{"compound": "Mn4RuTa", "space_group": "F-43m, No. 216", "method": "rVV10", "volume per atom [Å³/atom]": 12.6}
{"compound": "Ba4O10Si3", "space_group": "I4/mmm, No. 139", "method": "SOGGA", "volume per atom [Å³/atom]": 11.9}
{"compound": "Na2NiO4Zn", "space_group": "P2/m, No. 10", "system": "-1.2% uniaxial strain along [100]", "method": "r²SCAN", "volume per atom [Å³/atom]": 10.0}
{"compound": "S2Se2VW", "space_group": "Cm, No. 8", "method": "r2SCAN+rVV10", "volume per atom [Å³/atom]": 18.8}
{"compound": "Mg3S2SnTe2", "space_group": "P3m1, No. 156", "system": "at 6 GPa", "method": "r2SCAN+SOC", "volume per atom [Å³/atom]": 26.4}
{"compound": "IrMgPtTi", "space_group": "I-4m2, No. 119", "method": "r²SCAN", "volume per atom [Å³/atom]": 15.0}
{"compound": "sphalerite SeZn", "system": "-1% biaxial strain in the (110) plane", "method": "r²SCAN", "volume per atom [Å³/atom]": 22.4, "lab value": "unstrained SeZn (F-43m): volume 22.55 Å³/atom (diffraction)"}
{"compound": "MgLa2GeO6", "space_group": "R-3", "system": "at 5 GPa", "method": "r²SCAN", "volume per atom [Å³/atom]": 11.4}
{"compound": "Mn2Zr", "space_group": "I4/mmm, No. 139", "method": "MS-B86bl", "volume per atom [Å³/atom]": 14.2}
{"compound": "NbO4Y", "space_group": "P2/c, No. 13", "method": "r2SCAN+D3(BJ)", "volume per atom [Å³/atom]": 12.1, "lab value": "NbO4Y (C2/c): volume 12.36 Å³/atom (diffraction)"}
{"compound": "Al6As3GaP4", "space_group": "R3m, No. 160", "system": "+2% biaxial strain in the (11-20) plane", "method": "PET-OMat-S (machine-learned potential)", "volume per atom [Å³/atom]": 22.6}
{"compound": "LaYGa2In2", "space_group": "P-3m1", "method": "PET-OMAD-S (machine-learned potential)", "volume per atom [Å³/atom]": 24.0}